| crystal | space group | system | functional | remark | result | experimental value |
|---|---|---|---|---|---|---|
| Zr4Ir2Co | R-3m | - | PET-OMat-S (machine-learned potential) | - | volume 19.3 Å³ per atom | - |
| Cu2MnSiSSe3 | Cm | - | r²SCAN | - | transverse speed of sound in a polycrystal 2.328 km/s; elastic Debye temperature 283.0 K | - |
| Ta2VSiC4 | P3m1 | - | PET-OMAD-S (machine-learned potential) | - | bulk modulus 210 GPa | - |
| PdZn2Al | P63/mmc | - | r²SCAN | - | volume 15.3 Å³ per atom | - |
| VCrPt6 | P4/mmm | ε_biax = +0.75% in the (001) plane | MACE-MPA-0 (machine-learned potential) | - | energy relative to the unstrained cell 1.746 meV/atom; mean in-plane stress, positive in tension 2.414 GPa | - |
| YSO | Cm | - | r²SCAN | doubtful | mean electron effective mass 1.84 electron masses | - |
| carbon dioxide (CO2) | P42/mnm | at a pressure of 4 GPa | CHGNet 0.3.0+D3(BJ) (machine-learned potential) | doubtful: it relaxed to a cell whose proportions differ from the given one's by over 8% | volume 10.9 Å³ per atom | CO2 (Pa-3) at ambient pressure: volume = 14.82 Å³/atom (150 K, diffraction) |
| ψ-Au3In2 | - | ε_biax = +1.6% in the (10-10) plane | r²SCAN | - | lattice constant c 5.830 Å; density 12.79 g/cm³; mean distance to the nearest neighbour 2.783 Å; shortest distance from Au to its first shell of neighbours 2.758 Å; longest distance from Au to its first shell of neighbours 3.025 Å; strain normal to the (10-10) plane -2.678 % | unstrained Au3In2 (P-3m1): a = 4.537, c = 5.659 Å (X-ray diffraction) |
| Ni6Pd2Sn3Sb | Pmm2 | +1% uniaxial strain along [001] | LDA | - | density of states within about 0.4 eV of the Fermi level 0.658 states/eV per atom | - |
| LiRuC2O6 | R-3 | - | PET-OMat-S (machine-learned potential) | - | elastic constant C44 28.03 GPa; Poisson's ratio (Hill average) 0.243; longitudinal speed of sound in a polycrystal 6.017 km/s; transverse speed of sound in a polycrystal 3.507 km/s; elastic Debye temperature 545.3 K | - |
| Ca5N2SeS | Cm | - | r²SCAN | doubtful | hole mass (harmonic mean over directions) 1.732 m_e | - |
| La2CoIn8 | P4/mmm | - | WC | - | density of states within about 0.4 eV of the Fermi level 0.502 states/eV per atom | - |
| FeCo4Ni2 | R3m | -1.5% biaxial strain in the (0001) plane, other dimensions held | GGA-PBEsol | - | density of states within about 0.2 eV of the Fermi level 1.133 states/eV per atom; spin polarisation near the Fermi level -49.84 %; largest spin moment on one atom 2.068 μB; energy relative to the unstrained cell 8.869 meV/atom; mean in-plane stress, positive in tension -9.034 GPa | - |
| Nb4W5 | I4/mmm | +3.6% strain along [110], no Poisson relaxation | PET-OMAD-S (machine-learned potential) | - | energy relative to the unstrained cell 19.92 meV/atom; uniaxial stress, positive in tension 10.48 GPa | - |
| Cs2TlAs | Amm2 | - | HSE | - | formation energy -0.33 eV per atom | - |
| Nb3InN | Cmcm | - | PET-MAD-S 1.6 (machine-learned potential) | - | shear modulus (Hill average) 60.91 GPa; Young's modulus (Hill average) 159.5 GPa; Poisson's ratio (Hill average) 0.309; longitudinal speed of sound in a polycrystal 5.118 km/s; transverse speed of sound in a polycrystal 2.691 km/s; elastic Debye temperature 354.9 K | - |
| SrCaO2 | P-3m1 | - | GGA-PBEsol | - | hole mass (harmonic mean over directions) 0.786 m_e; shear modulus (Hill average) 51.98 GPa; Young's modulus (Hill average) 132.7 GPa; elastic constant C11 171.8 GPa; elastic constant C12 73.46 GPa | - |
| IrCo3Ni | Imm2 | - | SOGGA | - | density of states within about 0.4 eV of the Fermi level 1.312 states/eV per atom; largest spin moment on one atom 1.636 μB | - |
| Cu5BiO5 | C2/m | - | r²SCAN | - | volume 11.7 Å³ per atom | - |
| HfMn2Ni9 | P4/mmm | - | r²SCAN | - | net magnetic moment 0.93 μB per atom | - |
| HfZr3Pb2As2 | P-6m2 | - | rev-vdW-DF2 | - | density of states within about 0.4 eV of the Fermi level 0.666 states/eV per atom | - |
| ZnBe4SeTe4 | Imm2 | - | r²SCAN | - | volume 22.7 Å³ per atom | - |
| In3AuAl3Ge2 | P-62m | ε_biax = -2.4% in the (10-10) plane | HSE | - | density of states within about 0.2 eV of the Fermi level 0.298 states/eV per atom; mean in-plane stress, positive in tension -2.005 GPa | - |
| tantalum diselenide (TaSe2) | R-3m | - | HSEsol | - | density of states within about 0.2 eV of the Fermi level 0.431 states/eV per atom; mean Fermi velocity 6.197 10⁵ m/s | - |